DFT results

When Cr3 Li4 O8 (F222, orthorhombic) is calculated with r2SCAN, the largest atomic moment is 1.85 μB, the magnetisation is 0.53 T, the size of the spin polarisation at Fermi level is 100 % and the lead of parallel spins over the best other order is 16 meV per magnetic atom.
When Bi1 Br6 Y1 (Fdd2, orthorhombic) is calculated with PBE, the density is 3.94 g/cm³, the energy above competing phases is 2 meV/atom and the cohesive energy is 3.22 eV/atom.
When Cs8Cu7Cl16 (Immm) is calculated with r2SCAN, the density is 3.25 g/cm³, the energy above competing phases is 18 meV/atom and the cohesive energy is 3.22 eV/atom.
We ran r2SCAN on C2 S1 Sr2 (Cmme, orthorhombic) and found that its density is 3.33 g/cm³, its energy above competing phases is 32 meV/atom and its cohesive energy is 5.39 eV/atom.
We ran r2SCAN on Fe2 Np1 Si2 (I4/mmm, tetragonal) and found that its formation energy is -0.45 eV per atom.
As measured, Ag1 Hf1 Rb1 Te3 (P21/m) has a volume of 31.51 Å³/atom (diffraction). We ran r2SCAN+rVV10 on Ag1 Hf1 Rb1 Te3 (P2_1/m, monoclinic) and found that its volume is 31.8 Å³ per atom.
When NiO (R3m) is calculated with r2SCAN+U, the magnetic moment is 0.00 μB per atom.
When P1 Zr2 (Pnma, orthorhombic) is calculated with r2SCAN, the calculated band gap is 0.00 eV.
When Ge1 O6 Si2 (I-42m, tetragonal) is calculated with r2SCAN, the magnetic moment is 0.00 μB per atom.
When B1 terbium monotelluride is calculated with PBE, the density is 8.06 g/cm³ and the states at Fermi level is 0.58 per eV per atom.
We ran r2SCAN on B2 Nb1 W3 (Fmm2, orthorhombic) and found that its magnetic moment is 0.00 μB per atom.
When Lu2Fe2Ga11 (P4/mmm) is calculated with r2SCAN, the calculated band gap is 0.00 eV.
We ran r2SCAN on F3 Li1 Sn1 (R3m, rhombohedral) and found that its density is 4.53 g/cm³, its energy above competing phases is 13 meV/atom and its cohesive energy is 4.17 eV/atom.
When Cu1 Hf1 Rb1 Te3 (Cmcm, orthorhombic) is calculated with r2SCAN+rVV10, the volume is 29.9 Å³ per atom.
When Cl1 I1 Pd1 (P2_1/c, monoclinic) is calculated with r2SCAN+rVV10, the formation energy is -0.48 eV per atom.
In the lab, Sb2Te3 (R-3m) shows a density of 6.5 g/cm³ (300 K). We ran r2SCAN+D4 on antimony telluride (P2_1/m, monoclinic) and found that its density is 6.61 g/cm³, its energy above competing phases is 122 meV/atom and its states at Fermi level is 0.42 per eV per atom.
When Al2 Fe3 O12 Si3 (Cc, monoclinic) is calculated with r2SCAN+U (remark: the magnetic order is undecided), the largest atomic moment is 3.56 μB, the magnetisation is 0.00 T and the lead of parallel spins over the best other order is -2 meV per magnetic atom.
We ran r2SCAN on RbCoCl3 (Pm-3m) and found that its volume is 23.7 Å³ per atom.
We ran r2SCAN on BeWO4 (F-43m) and found that its magnetic moment is 0.00 μB per atom.
When Ag1 Mn1 Te2 (Pna2_1, orthorhombic) is calculated with r2SCAN, the magnetic moment is 1.00 μB per atom.
We ran PBE on S4 Sn1 Ti5 (P-6m2, hexagonal) (spin-paired calculation) and found that its density is 5.08 g/cm³, its cohesive energy is 5.43 eV/atom and its states at Fermi level is 0.40 per eV per atom.
We ran r2SCAN on C5 Li1 Ta4 (I4/m, tetragonal) and found that its calculated band gap is 0.00 eV.
When Ag2 B1 Cl5 (P-1, triclinic) is calculated with r2SCAN, the volume is 25.4 Å³ per atom.
We ran r2SCAN on As1 Mn3 Se2 (Immm, orthorhombic) and found that its volume is 19.2 Å³ per atom.